First-principles data

With r²SCAN, we obtain for Cs4MoO4(O2) [C2] a volume of 25.6 Å³/atom. With r²SCAN, we obtain for Au1 Na4 O6 Te1 [C2/m] a volume of 12.6 Å³/atom. Calculations on Br3 Cl3 Hf2 [Pmmn] with r2SCAN+rVV10 yield a volume of 28.1 Å³/atom. With GGA-PBE, we obtain for Bi2 Sb2 Te3 [R-3m] a volume of 34.4 Å³/atom. Measurements on CrBO3 (R-3c) find a volume of 8.59 Å³/atom (diffraction). Calculations on chromium borate (CrBO$_{3}$) [C2/c] with GGA-PBE yield a volume of 8.2 Å³/atom. Experiment gives InS (Pnnm) a volume of 23.29 Å³/atom (diffraction). With r²SCAN, we obtain for InS [R-3m] a volume of 23.8 Å³/atom. Calculations on As8 K5 Na3 Pt4 [Amm2] with r2SCAN+rVV10 yield a volume of 21.9 Å³/atom. With r²SCAN, we obtain for Au1 Cu4 Sc1 [P6$_{3}$mc] a volume of 13.7 Å³/atom.